Simulation summary

Within DFT-r2SCAN, ScTaN2O [Ima2] is found to have a mean atomic volume of 11.7 Å^3/atom.

GaAl2P3 [P3m1] ([0001] axis strained uniaxially by +1%) was studied in PET-OMAD-S+D3(BJ) (machine-learned potential), where its mean atomic volume equals 19.9 Å^3/atom.

In the lab, unstrained TiGe2 (Fddd) shows a volume of 15.97 Å³/atom (diffraction). Within DFT-PBEsol, TiSi2-type titanium digermanide ((001) in-plane biaxial strain of +1%) is found to have a mean atomic volume of 15.7 Å^3/atom.

Within DFT (LDA), Ni2Co3 [I4/mmm] is found to have a mean atomic volume of 10.2 Å^3/atom.

Within DFT-HSE06, Y2ZrC3 [I4/mmm] is found to have a mean atomic volume of 15.0 Å^3/atom.

WCo2Cu [I4/mmm] was studied in MACE-MPA-0 (machine-learned potential), where its mean atomic volume equals 12.0 Å^3/atom.

InAg2Sb [R-3m] was studied in DFT-r2SCAN, where its mean atomic volume equals 22.4 Å^3/atom.

Within DFT-HSE06, Ag2CdVS2Te2 [Fmm2] is found to have a mean atomic volume of 27.2 Å^3/atom.

Within DFT-PBEsol, InAlSTe [Pm] ((001) in-plane biaxial strain of +1%) is found to have a mean atomic volume of 25.9 Å^3/atom.

BaAuPb3 [I4mm] was studied in DFT (LDA), where its mean atomic volume equals 30.0 Å^3/atom.

Within PET-MAD-S 1.6 (machine-learned potential), HfZrCS [P63mc] is found to have a mean atomic volume of 15.2 Å^3/atom.

Pb2Sn2SeSTe2 [P2/m] was studied in DFT-PBEsol, where its mean atomic volume equals 29.0 Å^3/atom.

ordered Cd0.75Hg0.25Se [R3m] was studied in Stillinger-Weber (force field), where its mean atomic volume equals 27.8 Å^3/atom.

As measured, CuNb3O8 (P21/c) has a volume of 11.67 Å³/atom (diffraction). Within DFT-HSE06, CuNb3O8 [C2/c] is found to have a mean atomic volume of 11.8 Å^3/atom.

Within r2SCAN+D3(BJ), ordered In0.5Ga0.5S [R3m] ((0001) in-plane biaxial strain of -1%) is found to have a mean atomic volume of 23.5 Å^3/atom.

Within DFT-PBEsol, BaCaBiBr [R-3m] is found to have a mean atomic volume of 38.2 Å^3/atom.